Computed values

orthorhombic PbCl2 was studied in DFT (PBEsol) (remark: doubtful), where its CBM effective mass equals 0.59 m_e. Within SevenNet-l3i5 (machine-learned potential), hexagonal CrSi2 (+0.5% [0001] uniaxial strain) is found to have a frequency of the lowest Γ-point optical mode (negative values denote imaginary frequencies) of 122.7 cm^-1. Within HSE06+D3(BJ), C3H20N4O10 (Fmm2) is found to have a computed smallest direct gap of 6.579 eV. Al5BNP3As2 (Pm) (ε_biax = -1% in the (100) plane) was studied in DFT (PBEsol), where its ΔE vs. the undeformed cell equals 2.085 meV/atom and its average in-plane stress (σxx + σyy)/2 (tensile > 0) equals -1.874 GPa. Cu2AgFe (I-4m2) was studied in EAM (force field) (remark: without LO-TO splitting), where its highest phonon wavenumber at q = 0 (without LO–TO splitting) equals 226 cm^-1. Within HSE06 hybrid DFT, AlCuCo (I4mm) (+1.5% [100] uniaxial strain) is found to have an average DOS within approximately ±0.2 eV of the Fermi level of 0.268 states/eV per atom and a mean Fermi speed of 7.423 10⁵ m/s. TiMo2S2Se4 (P3m1) (-3% uniaxial strain along [1-100]) was studied in r2SCAN+D3(BJ), where its length of lattice vector a equals 3.245 angstrom, its unit-cell parameter c equals 19.51 angstrom, its ρ equals 5.676 g/cm3, its mean NN distance equals 2.471 angstrom, its shortest bond length from S to its first coordination sphere equals 2.406 angstrom and its longest S–neighbour distance in the first coordination sphere equals 2.427 angstrom. Within r2SCAN meta-GGA, In3AgNiRh (Amm2) is found to have a length of lattice vector a of 3.196 angstrom, a b of 4.612 angstrom, a unit-cell parameter c of 13.92 angstrom, a ρ of 9.937 g/cm3, a mean NN distance of 2.742 angstrom and a shortest bond length from Ni to its first coordination sphere of 2.666 angstrom. Pt3Rh3IrFe2 (Cm) (ε_biax = +1% in the (010) plane) was studied in SevenNet-l3i5 (machine-learned potential) (remark: not the ground state), where its mean atomic volume equals 14.4 Å3/atom. GaBr2I (C2/m) (2 GPa) was studied in PET-OMat-S+D3(BJ) (machine-learned potential), where its mean atomic volume equals 32.1 Å3/atom. Within PBEsol+DMFT, Ni2CoSn (F-43m) is found to have a largest long-lived d-shell local moment in the paramagnetic state of 0.660 μ_B, a maximum instantaneous local moment of a d shell of 1.488 μ_B and a mass enhancement m*/m of 2.089. Within DFT (PBEsol), SnPt3Y3 (Cmcm) is found to have a formation energy from the elements of -1.09 eV/atom. Ni4Ta3 (I4/mmm) was studied in MS-B86bl (remark: doubtful: it includes the strain energy of another functional's geometry), where its formation energy from the elements equals -0.27 eV/atom. Within HSE06 hybrid DFT, Ni3PtCa2 (R-3m) is found to have a C33 of 184.1 GPa, a C44 of 46.79 GPa, an isotropic Poisson ratio (VRH) of 0.305, an isotropic aggregate VP of 4.662 km/s, a polycrystalline shear wave velocity of 2.468 km/s and an elastic Debye temperature θD of 325.2 K. Within r2SCAN0, Cu2NbVO6 (R3) is found to have a computed electronic band gap of 2.36 eV. KAt (Fm-3m) was studied in DFT (PBEsol), where its formation energy from the elements equals -1.42 eV/atom. CuCoW (I4mm) was studied in r2SCAN meta-GGA, where its average DOS within approximately ±0.2 eV of the Fermi level equals 0.606 states/eV per atom and its mean Fermi speed equals 1.733 10⁵ m/s. cubic Laves phase Al2U (+3% [001] uniaxial strain) was studied in HISS, where its computed electronic band gap equals 0.00 eV. When unstrained Al2U (Fd-3m) is measured, the band gap is 0 eV (a metal, no gap). Within r2SCAN+rVV10, CrW2S4Se2 (P3m1) is found to have a hole effective mass mh* harmonically averaged over directions of 0.994 m_e. Within SevenNet-0 (machine-learned potential), corundum-type V2O3 (+1% [11-20] uniaxial strain) is found to have a mean atomic volume of 10.8 Å3/atom. Experiment gives unstrained V2O3 (R-3c) a volume of 9.91 Å³/atom (diffraction). Within HSE06 hybrid DFT, In2Al3P4Sb (Cm) (remark: doubtful: it includes the strain energy of another functional's geometry) is found to have a formation energy from the elements of -0.47 eV/atom. Within optB86b-vdW, AlNi3U2 (P6_3/mmc) is found to have an average DOS within approximately ±0.4 eV of the Fermi level of 1.760 states/eV per atom, a spin polarisation near the Fermi level of 17.56 % and a largest on-site spin moment of 0.985 μ_B. Within PET-OMat-S (machine-learned potential), PtIrSr2Si2 (P-4m2) (+3.6% [100]/[001] shear strain) is found to have a ΔE vs. the undeformed cell of 3.118 meV/atom and a τ_shear of 0.319 GPa. Within MACE-MPA-0 (machine-learned potential), Au2TeS (Cmc21) is found to have a formation energy from the elements of 0.04 eV/atom.